DFT results

Calculations on cubic Li$_{2}$AuGa in F-43m, no. 216 with r²SCAN yield a volume per atom of 14.7 Å³ per atom. In experiments on it, the volume is 14.81 Å³/atom (diffraction).

With r2SCAN+U, we obtain for orthorhombic Cd(VO)$_{2}$(PO$_{4}$)$_{2}$ in Fdd2, no. 43 a volume per atom of 10.9 Å³ per atom. In experiments on it, the volume is 10.93 Å³/atom (diffraction).

Calculations on orthorhombic MgVO$_{3}$ in Cmcm, no. 63 with r2SCAN+U yield a volume per atom of 13.9 Å³ per atom. Experimentally, MgVO3 (Cmmm) has a volume of 13.88 Å³/atom (diffraction).

With r²SCAN, we obtain for monoclinic Mg$_{3}$TeSe$_{2}$ in Cc, no. 9 a volume per atom of 28.6 Å³ per atom.

With r2SCAN+rVV10, we obtain for trigonal Se in P3$_{1}$21, no. 152 a volume per atom of 27.0 Å³ per atom. In experiments on it, the volume is 26.10 Å³/atom (diffraction).

Calculations on orthorhombic Ta$_{3}$SiN in Cmcm, no. 63 with r²SCAN yield a volume per atom of 13.9 Å³ per atom.

With r²SCAN, we obtain for orthorhombic Ti$_{3}$CAs in Cmcm, no. 63 a volume per atom of 13.7 Å³ per atom.

With r²SCAN, we obtain for Cr2TiS4 in C2/m a volume per atom of 17.5 Å³ per atom.

Calculations on orthorhombic Ca$_{3}$In$_{2}$O$_{6}$ in Pbam, no. 55 with r²SCAN yield a volume per atom of 13.2 Å³ per atom.

Calculations on trigonal HgSbAs in P3m1, no. 156 with optB86b-vdW yield a volume per atom of 26.5 Å³ per atom.

Calculations on tetragonal CaAg$_{2}$S$_{2}$ in I4$_{1}$/amd, no. 141 with r2SCAN+rVV10 yield a volume per atom of 21.1 Å³ per atom.

With r2SCANh, we obtain for delafossite-type CuNbN$_{2}$ a volume per atom of 12.3 Å³ per atom.